First-principles data

OFR2 run on GaIn3As2Sb2 (Pm, No. 6) (remark: doubtful: it includes the strain energy of another functional's geometry) finished: enthalpy of formation = -0.2 eV/atom
r2SCAN run on IrNi2Si6 (I4/mmm) finished: calculated bandgap energy = 0.0 eV
HSE12 run on PbCd4Se5 (Imm2), -4.5% uniaxial strain along [001] finished: calculated Eg^dir = 2.461 eV
r2SCAN+SOC run on TaRuCu3Pt (Cm, No. 8), Cm site ordering, fraction of unlike pairs = 42% (remark: doubtful: it includes the strain energy of another functional's geometry) finished: ΔE vs. R3m order = 2.509 meV per atom
r2SCAN run on Cu7Si2 (P-3m1, No. 164) finished: electronic density of states near the Fermi level (within about 0.2 eV) = 0.231 states/eV per atom
PBEsol run on SnPb5S3Te3 (Cm, No. 8) finished: average volume per atom = 29 Å3/atom
r2SCAN run on rock salt InTe, uniaxially strained by -1.2% along [111] finished: average volume per atom = 30 Å3/atom [measured: unstrained InTe (Fm-3m): volume 29.22 Å³/atom (diffraction)]
PET-OMat-S (machine-learned potential) run on Ni3Ag3Sn2 (P4mm, No. 99) (remark: doubtful: it relaxed to a cell whose proportions differ from the given one's by over 8%) finished: enthalpy of formation = 0.0 eV/atom